First-principles data

Calculations on K2PdF3Br [Amm2] with r2SCAN yield a volume of 20 Å³ per atom.

With PBEsol, we obtain for Zn2SiO4 phase III (-0.5% isotropic strain within the (010) plane) a volume of 12 Å³ per atom. When unstrained Zn2SiO4 (R-3) is measured, the volume is 12.52 Å³/atom (diffraction).

With PET-OMAD-S+D3(BJ) (machine-learned potential), we obtain for ClBr [P21/c] a volume of 28 Å³ per atom.

With vdW-DF3-opt2, we obtain for KAs4O6I [P6/mmm] a volume of 19 Å³ per atom. In the lab, it shows a volume of 18.35 Å³/atom (diffraction).

With r2SCAN, we obtain for MgCdZn4Se2Te4 [C222] a volume of 28 Å³ per atom.

Calculations on RuAl3 [Pm-3n] with r2SCAN yield a volume of 14 Å³ per atom.

With PET-OMat-S (machine-learned potential), we obtain for HfMo4 [R-3m] a volume of 17 Å³ per atom.

Calculations on γ-FeSi2 (+3.6% isotropic strain within the (001) plane) with PET-OMat-S (machine-learned potential) yield a volume of 14 Å³ per atom. Measurements on unstrained FeSi2 (P4/mmm) find a volume of 12.47 Å³/atom (diffraction).

Calculations on CaCu2Al [R-3m] with WC yield a volume of 19 Å³ per atom.

With HSE06, we obtain for InAl3Sb2P2 [P3m1] (+1.5% uniaxial strain parallel to [1-100]) a volume of 26 Å³ per atom.

With PBEsol+D3, we obtain for AgSnSb [F-43m] a volume of 25 Å³ per atom.

Calculations on ZrAuCl6 [P-1] with r2SCAN+D3(BJ) yield a volume of 25 Å³ per atom.

Calculations on Rb2TiCl6 [P-3m1] with r2SCAN yield a volume of 27 Å³ per atom. In the lab, Rb2TiCl6 (Fm-3m) shows a volume of 27.13 Å³/atom (diffraction).

Calculations on NbCo2Zn [Fm-3m] (+2.4% biaxial strain in the (001) plane) with PET-OMat-S (machine-learned potential) yield a volume of 13 Å³ per atom.

With rigid-ion Morse (force field), we obtain for rock-salt BaO [Fm-3m] (+2.4% biaxial strain in the (001) plane) a volume of 22 Å³ per atom.

Calculations on CsCuSe [Cmcm] (+1.2% uniaxial strain along [100]) with HSE06 yield a volume of 38 Å³ per atom.

With PBEsol, we obtain for TaVS5 [P-1] a volume of 18 Å³ per atom.

With r2SCAN, we obtain for Li3BrI2 [Imm2] a volume of 30 Å³ per atom.

Calculations on CsMg4PAs2 [P4/mmm] (external pressure of 1.5 GPa) with r2SCAN yield a volume of 25 Å³ per atom.

Calculations on PoO2 [Fm-3m] (+3% isotropic strain within the (001) plane) with HSE06 yield a volume of 14 Å³ per atom. As measured, unstrained PoO2 (Fm-3m) has a volume of 14.93 Å³/atom (diffraction).

Calculations on Co2ZnSn [Fm-3m] (+2.4% isotropic strain within the (110) plane) with PBEsol yield a volume of 13 Å³ per atom.

With rVV10, we obtain for HfSn2Se6 [R-3] (+1.2% uniaxial strain parallel to [11-20]) a volume of 27 Å³ per atom.

Calculations on Zr2ZnIn [P4/mmm] with PBEsol yield a volume of 19 Å³ per atom.

With r2SCAN, we obtain for GeSi5 [I-4m2] (-0.8% uniaxial strain parallel to [001]) a volume of 20 Å³ per atom.